Computed values

orthorhombic CaCl2 in Pnnm, -1.2% biaxial strain in the (010) plane; HSE06@PBE (remark: doubtful: the cell may not be fully relaxed); calculated E_gap: 7.0 eV; vs lab value: unstrained CaCl2 (Pnnm): band gap 10.5 eV (single crystal, XPS and quantum yield)
orthorhombic MnS2 in Pnnm, +1.5% biaxial strain in the (001) plane; SevenNet-l3i5 (machine-learned potential); volume per atom: 14 A^3/atom; vs lab value: unstrained MnS2 (Pa-3): volume 18.76 Å³/atom (diffraction)
ordered Zr0.5Ti0.5SnS4, freestanding sheet, +3% biaxial strain in its plane; MACE-MPA-0 (machine-learned potential); ΔE vs. the undeformed cell: 17.46 meV per atom; average in-plane stress (tensile positive): 2.204 N/m
GeSc2Te4, freestanding sheet; DFT (r2SCAN) (remark: doubtful: the gap is so narrow that the bands may be crossed or inverted); calculated E_gap: 0.1 eV
rocksalt CsH in Fm-3m; DFT-PBEsol; static dielectric constant κ: 10
rhombohedral ZnGeO3 in R3c, on the lattice of ZnSnO3; DFT-PBE; mean distance to the closest neighbouring atom: 1.924 Å; ⟨d⟩ from the Ge site to its 6 NNs: 2.101 Å
orthorhombic FePtNi6 in Pmm2; MACE-MPA-0 (machine-learned potential); incompressibility: 206 GPa
cubic CoMgV4O8 in F-43m, on the lattice of CoMgCr4O8; DFT-PBEsol; net magnetization: 0.5 μB/atom
tetragonal HfSnSe4 in I4_1/a; DFT-PBEsol; mass density: 7.101 g cm⁻³; mean distance to the closest neighbouring atom: 2.630 Å; length of lattice vector a: 6.460 Å; unit cell dimension c: 13.74 Å; minimum pair distance r_min around Sn sites: 2.617 Å
rhombohedral ordered InP0.6As0.4 in R3m; vdW-DF-C09; volume per atom: 27 A^3/atom
w-BN in P6_3mc, -0.75% biaxial strain in the (0001) plane; DFT-PBE; length of lattice vector a: 2.534 Å; unit cell dimension c: 4.226 Å; mass density: 3.507 g cm⁻³; mean distance to the closest neighbouring atom: 1.556 Å; shortest B–neighbor distance in the first coordination shell: 1.556 Å; largest B–ligand distance in the first coordination shell: 1.582 Å; vs lab value: unstrained BN (w-BN, P63mc): a = 2.55, c = 4.213 Å (298 K, X-ray structural analysis); unstrained BN (wurtzite, P63mc): density 3.48 g/cm³ (300 K)
monoclinic ordered PbS0.5Se0.5 in P2/m, +2% biaxial strain in the (010) plane; PET-MAD-S 1.6 (machine-learned potential); lowest optical-branch frequency at the BZ center (negative for an imaginary mode): -47.63 cm⁻¹
monoclinic ordered W0.5Mo0.5Si2 in C2/m; DFT-PBEsol; shortest W–neighbor distance in the first coordination shell: 2.609 Å; largest W–ligand distance in the first coordination shell: 2.620 Å
tetragonal ordered Al0.5Ga0.5Sb in P-4m2; HSE06@PBE; calculated E_gap: 1.1 eV
GaAlNP in P3m1, +2% biaxial strain in the (0001) plane, other dimensions held; hybrid DFT (HSE06); calculated E_gap: 0.2 eV
rhombohedral ordered PbSe0.5Te0.5 in R-3m, -1% biaxial strain in the (0001) plane; GFN1-xTB (tight binding); volume per atom: 28 A^3/atom
tetragonal W2Nb in I4/mmm, on the lattice of W2Mo; DFT-PBEsol; basal-plane resistivity scaling figure of merit (ρ0λ): 8.344 10⁻¹⁶ Ω m²; ρλ along the c-axis: 9.545 10⁻¹⁶ Ω m²
tetragonal LaPd2Sb2 in P4/nmm, -0.5% biaxial strain in the (100) plane; DFT-PBEsol; calculated E_gap: 0.0 eV; vs lab value: unstrained LaPd2Sb2 (P4/nmm): band gap 0 eV (a metal, no gap)
rhombohedral Ti8C5 in R-3m, +3% biaxial strain in the (0001) plane, other dimensions held; DFT-PBEsol; DOS near EF (about ±0.4 eV): 0.518 states/eV per atom; ΔE vs. the undeformed cell: 29.93 meV per atom; direction-averaged in-plane stress σip (positive for tension): 12.48 GPa
InGaN2 in P-4m2, -3% biaxial strain in the (001) plane, other dimensions held; SevenNet-0 (machine-learned potential); ΔE vs. the undeformed cell: 25.00 meV per atom; direction-averaged in-plane stress σip (positive for tension): -10.27 GPa
fluorite-type SnO2 in Fm-3m, on the lattice of ZrO2; DFT-PBE; calculated E_gap: 0.2 eV; vs lab value: unstrained SnO2 (tetragonal, P42/mnm): band gap 3.6 eV
γ′-GaNi3; DFT-PBE; net magnetization: 0.2 μB/atom; vs lab value: GaNi3 (Pm-3m): saturation moment per atom 0.029 μB (doped with 0.1 at.% Fe; printed per Fe atom, magnetization)
hexagonal BeSiN2 in P-6m2; DFT-PBE; DOS near EF (about ±0.2 eV): 0.105 states/eV per atom
InGa2N3 in Cm; DFT-PBEsol; length of lattice vector a: 12.18 Å; lattice constant b: 3.290 Å; unit cell dimension c: 7.862 Å; mass density: 6.477 g cm⁻³; mean distance to the closest neighbouring atom: 1.974 Å; angle β between the conventional lattice vectors a and c: 105.4 deg